formula; space group; theory; atomic volume [A^3/atom]; observed
Mg3Ni2F12; R3; r2SCAN+U; 11.0; -
YMn2PdO6; Immm; r2SCAN; 10.4; -
RbFePdF6; P4/nmm; r2SCAN+U; 15.5; -
SrCa(O2)2; I-42d; HSE06; 13.8; -
RbYCo2O5; P4/mmm; r2SCAN+U+rVV10; 12.3; -
BaFe2O4 (barium monoferrite); P21; r2SCAN+U; 17.3; BaFe2O4 (Cmc21): volume 15.40 Å³/atom (diffraction)
MnCrIr2O5F3; Pca21; r2SCAN+U; 11.0; -
PbGeF8; P42/m; r2SCAN; 16.6; -
NaV2O4; Pnma; r2SCAN; 10.0; NaV2O4 (C2/c): volume 11.58 Å³/atom (293 K, diffraction)
LiF; Fm-3m; r2SCAN; 7.9; volume 8.17 Å³/atom (diffraction)
Tl2PbSb2O5; Imm2; vdW-DF-cx; 19.5; -
LiNbN2; Pc; r2SCAN; 11.3; -
Ca2SnTe2I2; R-3m; PBE; 39.1; -
MnIrP; Pnma; r2SCAN; 13.7; -
Si3O4(OH)4; C2; r2SCAN+rVV10; 11.2; -
Mg3Be2Te5; P21; r2SCAN+rVV10; 28.6; -